{"compound": "Se2 Ta1 Te2 W1", "space_group": "No. 156", "system": "(0001)-plane biaxial strain: +3%, cell clamped out of plane", "method": "DFT (PBEsol)", "D(E) averaged from about 0.2 eV below to about 0.2 eV above EF [states/eV per atom]": 0.506}
{"compound": "Mo3 S8 V1", "space_group": "No. 25", "method": "PBE+D3(BJ)", "volume [Å³ per atom]": 17.0}
{"compound": "C3 N1 Ti4", "space_group": "No. 166", "system": "-2% (0001) biaxial strain", "method": "DFT (PBE)", "volume [Å³ per atom]": 9.7}
{"compound": "Bi3 Ge1 Sb1 Te7", "space_group": "No. 156", "system": "-2.4% [11-20] uniaxial strain", "method": "rev-vdW-DF2", "strain averaged over the two transverse directions [%]": 0.780}
{"compound": "Cr1 O6 Te1", "space_group": "No. 38", "method": "rev-vdW-DF2", "volume [Å³ per atom]": 13.4}
{"compound": "Nb2 P3 Ta1", "space_group": "No. 164", "method": "PET-OMAD-S (machine-learned potential)", "bulk modulus K [GPa]": 182}
{"compound": "Al2 Cu1 Ni1", "space_group": "No. 123", "system": "(001)-plane biaxial strain: +4.5%, cell clamped out of plane", "method": "DFT (PBE)", "remark": "without LO-TO splitting", "highest Γ-point phonon frequency [cm-1]": 316}
{"compound": "Mo1 O6 V2", "space_group": "No. 14", "method": "r2SCAN meta-GGA", "maximum local spin moment [μB]": 1.410}
{"compound": "Mg1 S1 Se2 Zn2", "space_group": "No. 156", "method": "r2SCAN meta-GGA", "volume [Å³ per atom]": 22.8}
{"compound": "Sn4SiGe3", "space_group": "Cm", "system": "+3% biaxial strain in the (001) plane", "method": "DFT (PBEsol)", "volume [Å³ per atom]": 29.1}
{"compound": "BeMgO2", "space_group": "P3m1", "method": "SevenNet-0 (machine-learned potential)", "volume [Å³ per atom]": 9.6}
{"compound": "Cr2MoO9", "space_group": "Cmmm", "method": "PET-OMAD-S (machine-learned potential)", "Voigt–Reuss–Hill shear modulus [GPa]": 103.4, "E_VRH [GPa]": 256.9}
{"compound": "diamond (C)", "method": "rSCAN", "Voigt–Reuss–Hill shear modulus [GPa]": 554.3, "E_VRH [GPa]": 1184, "C11 [GPa]": 1123, "C12 [GPa]": 122.8, "C44 [GPa]": 593.6, "experiment": "shear modulus = 530.6 GPa (diamond, 300 K), Young's modulus = 1140 GPa (diamond), C11 = 1076 GPa (diamond, single crystal, 293 K, ultrasonic), C12 = 124 GPa (single crystal, 300 K), C44 = 577.4 GPa (diamond, single crystal, Brillouin scattering)"}
{"compound": "Ag5NCl2", "space_group": "R-3m", "method": "DFT (PBEsol)", "density [g cm⁻³]": 6.971, "mean nearest-neighbour (NN) spacing [Å]": 2.482, "cell length a [Å]": 3.992, "cell parameter along the c axis [Å]": 32.32, "average distance from the Cl site to its 7 nearest neighbors [Å]": 2.843}
{"compound": "Ru9Pt", "space_group": "P-6m2", "system": "-1.5% biaxial strain in the (10-10) plane", "method": "DFT-LDA", "D(E) averaged from about 0.2 eV below to about 0.2 eV above EF [states/eV per atom]": 0.845}
{"compound": "Pt1 S5 Se1 Sn2", "space_group": "No. 8", "system": "+3% (100) biaxial strain", "method": "SevenNet-0+D3(BJ) (machine-learned potential)", "strain-induced change in total energy [meV atom⁻¹]": 7.439, "mean in-plane stress (negative in compression) [GPa]": 1.735}